Simulation summary

1. half-Heusler LiMgBi: r2SCAN+rVV10 theoretical band gap Eg 0.71 eV [experiment: band gap = 0.4 eV (antifluorite type)]
2. CsSnI2Cl [Pmc2_1, No. 26]: r2SCAN+rVV10 magnetization M 0.00 μB per atom
3. Ti5Al2C2N [R-3m]: r2SCAN meta-GGA magnetization M 0.00 μB per atom
4. CsAu2GaAl [P4/nmm, No. 129]: r2SCAN meta-GGA mean atomic volume 30.1 Å3/atom
5. RuPSe [P21/c], temperature: 300: Boltzmann equation in PET-MAD, on a structure that the potential relaxed and DFT didn't relative coherence contribution to the lattice thermal conductivity at room temperature (BTE, machine-learned potential) 1 %, fractional four-phonon scattering rate Γ4/Γ_tot of heat-carrying phonons at room temperature from the Boltzmann transport equation (BTE) using an ML interatomic potential 3 %, phonon mean free path at 50% cumulative lattice thermal conductivity at room temperature (BTE, machine-learning potential) 86.1 nm
6. Sc2PBr2 [P-3m1, No. 164]: r2SCAN+rVV10 ΔEf -1.88 eV/atom
7. CsAgTiSe3 [Cmcm, No. 63]: r2SCAN+rVV10 theoretical band gap Eg 0.00 eV
8. YbAgGe [P-62m]: r2SCAN meta-GGA (remark: the magnetic order is undecided) largest atomic magnetic moment 0.36 μ_B, magnetic polarization J 0.08 T, magnitude of the spin polarization at the Fermi level 71 %, energy of the lowest non-ferromagnetic order relative to the ferromagnetic state 1 meV per magnetic atom [experiment: ordered moment = 1.62 μB (for Yb, neutron diffraction)]
9. K2Hg3Sn2F12 [C2/m, No. 12]: r2SCAN+rVV10 ΔEf -2.46 eV/atom
10. Cs2RbCuS2 [C2/c, No. 15]: r2SCAN+rVV10 magnetization M 0.00 μB per atom
11. BaS2 [I4/mcm, No. 140]: r2SCAN+D3 mean atomic volume 27.3 Å3/atom [experiment: BaS2 (C2/c): volume = 29.04 Å³/atom (diffraction)]
12. InAlS3 [Cc, No. 9]: the Wannier-Mott model (on r2SCAN's masses and permittivity) Wannier-Mott exciton radius 12.2 Å, Wannier–Mott exciton Rydberg energy Ry* 0.113 eV